Q: What does r2SCAN+rVV10 give for NbMoSe3S in P3m1, no. 156 ((0001) in-plane biaxial strain of -3%) (remark: doubtful: it includes the strain energy of another functional's geometry)?
A: The total energy per atom referenced to zero strain is 49.94 meV atom⁻¹.

Task: estimate the rev-vdW-DF2 result for a free-standing 2D crystal of ordered W0.5Mo0.5S2 (strained +1.5% along both in-plane axes).
Answer: valence band maximum below the vacuum level 5.95 eV

When unstrained Si3N4 (γ, spinel, Fd-3m) is measured, the band gap is 5.05 eV (direct).
Q: What does PBE+D3(BJ) give for spinel Si3N4 ((001) in-plane biaxial strain of +0.8%)?
A: The calculated minimum vertical band gap is 3.200 eV.

Q: What does PBE give for Ti2CO2 in I-4m2, no. 119 (2 GPa) (remark: without LO-TO splitting)?
A: The ω_max(Γ) is 725 cm-1.

Q: What does SevenNet-l3i5 (machine-learned potential) give for La2ZnTi3O10 in I-4m2, no. 119 ((001) in-plane biaxial strain of +0.5%)?
A: The average volume per atom is 12.7 Å³ per atom.

Task: estimate the optB86b-vdW result for AlB2P3 in Cmcm, no. 63 (2 GPa) (remark: doubtful: the gap is so narrow that the bands may be crossed or inverted).
Answer: calculated bandgap energy 0.07 eV

Q: What does PBE+D3(BJ) give for AgGaSn in I4mm, no. 107 ((001) in-plane biaxial strain of +2%)?
A: The DOS near EF (about ±0.2 eV) is 0.407 states/eV per atom.

Task: estimate the r2SCAN result for ordered Ge0.125Si0.875 in Pm, no. 6 (-1.2% uniaxial deformation along [001]) (remark: without LO-TO splitting).
Answer: ω_max(Γ) 512 cm-1

Task: estimate the PBEsol+D3(BJ) result for BeSiAs2 in R3m, no. 160 (remark: doubtful: it includes the strain energy of another functional's geometry).
Answer: heat of formation -0.09 eV atom⁻¹

Q: What does MACE-MPA-0 (machine-learned potential) give for HfNbO4 in Pc, no. 7?
A: The lowest q = 0 optical phonon frequency ν_opt (minus sign if imaginary) is 88.10 cm-1.

Task: estimate the PBE result for InCrO3 in R3c, no. 161.
Answer: heat of formation -1.70 eV atom⁻¹

Q: What does r2SCAN+rVV10 give for BaSn3O4 in Cm, no. 8?
A: The calculated minimum vertical band gap is 1.057 eV.

Q: What does LDA give for Mn4Co4CN in P4/mmm, no. 123 (1.5 GPa) (remark: doubtful)?
A: The average volume per atom is 9.5 Å³ per atom.

Q: What does r2SCAN give for ordered Hf0.5Ti0.5VO4 in Cmm2, no. 35 ((010) in-plane biaxial strain of -1%)?
A: The net magnetic moment μ is 0.17 μB per atom.

Q: What does PBE give for TaN in P63mc, no. 186?
A: The Debye temperature from elastic constants is 340.0 K.

Q: What does PBEsol give for MnFeNi in P3m1, no. 156 ([0001] axis strained by -2.25%, remaining dimensions unchanged)?
A: The DOS near EF (about ±0.2 eV) is 1.230 states/eV per atom, the mean carrier speed at the Fermi energy is 2.883 10⁵ m/s, the total energy per atom referenced to zero strain is 10.05 meV atom⁻¹ and the uniaxial tensile stress (negative in compression) is -13.77 GPa.

Task: estimate the PBE0@PBE result for a free-standing 2D crystal of MoS2.
Answer: E_vac − E_CBM 3.46 eV

Task: estimate the LDA result for AlPN2 in P-6m2.
Answer: DOS near EF (about ±0.2 eV) 0.383 states/eV per atom and mean carrier speed at the Fermi energy 5.043 10⁵ m/s

Task: estimate the LDA result for RuMo in P-6m2, no. 187 (constrained to the RuIr lattice).
Answer: DOS near EF (about ±0.2 eV) 0.874 states/eV per atom, mean carrier speed at the Fermi energy 5.332 10⁵ m/s, direction-averaged Drude plasma frequency 7.754 eV, Drude plasma frequency for light polarized in the basal plane 8.073 eV, free-carrier plasma energy in the c direction 7.071 eV and direction-averaged ρλ 5.415 10⁻¹⁶ Ω m²

Task: estimate the r2SCAN result for RuCuAl12 in Amm2 (at 5 GPa).
Answer: average volume per atom 14.9 Å³ per atom

Q: What does PBE give for GeSiCSn in R3m, no. 160?
A: The DOS near EF (about ±0.2 eV) is 0.231 states/eV per atom.

Task: estimate the LDA result for Os2P2NCl in Pc (-2.25% uniaxial strain along [010], other dimensions held).
Answer: total energy per atom referenced to zero strain 10.42 meV atom⁻¹ and uniaxial tensile stress (negative in compression) -11.03 GPa

Task: estimate the PBE result for Ni (AFM stacking of FM (111) layers) (remark: doubtful).
Answer: DOS near EF (about ±0.4 eV) 2.066 states/eV per atom

In experiments on unstrained LaFe4P12 (LaFe4P12 type, Im-3), the band gap is 0 eV (a metal, no gap).
Task: estimate the PBE result for filled skutterudite LaFe4P12 (-0.8% uniaxial deformation along [111]).
Answer: calculated bandgap energy 0.00 eV

Q: What does MACE-MPA-0 (machine-learned potential) give for Pb8S3Se5 in P2/m?
A: The total energy with respect to the Pm-ordered phase is -0.471 meV atom⁻¹.

Task: estimate the GFN1-xTB (tight binding) result for Pb4SnSe5 in I4/mmm.
Answer: Voigt–Reuss–Hill shear modulus 47.12 GPa, E_VRH 122.0 GPa, second-order elastic constant C11 166.3 GPa, second-order elastic constant C12 132.0 GPa, second-order elastic constant C13 1.46 GPa and second-order elastic constant C33 285.5 GPa

Experiment gives unstrained SnO (P4/nmm) a volume of 18.13 Å³/atom (296 K, diffraction).
Q: What does PBE+D3(BJ) give for α-SnO in P4/nmm, no. 129 ((001) in-plane biaxial strain of +1.6%)?
A: The average volume per atom is 17.8 Å³ per atom.

Q: What does HSE06@PBE give for ordered AuGa0.5Al0.5S2 in I-4, no. 82?
A: The calculated bandgap energy is 1.19 eV.

Q: What does HSE06@PBE give for a free-standing 2D crystal of PbI2?
A: The calculated bandgap energy is 3.19 eV.

Q: What does mBJ give for scacchite (MnCl2) in R-3m (remark: not the ground state)?
A: The highest spin magnetic moment among all atomic sites is 4.458 μB.

Task: estimate the PBE result for AgFeGa4Se8 in C2.
Answer: average volume per atom 25.2 Å³ per atom

In the lab, AgCl (Fm-3m) shows a band gap of 3.2 eV (298 K).
Q: What does GW (G0W0 from PBE) give for rock-salt AgCl in Fm-3m?
A: The calculated bandgap energy is 2.22 eV.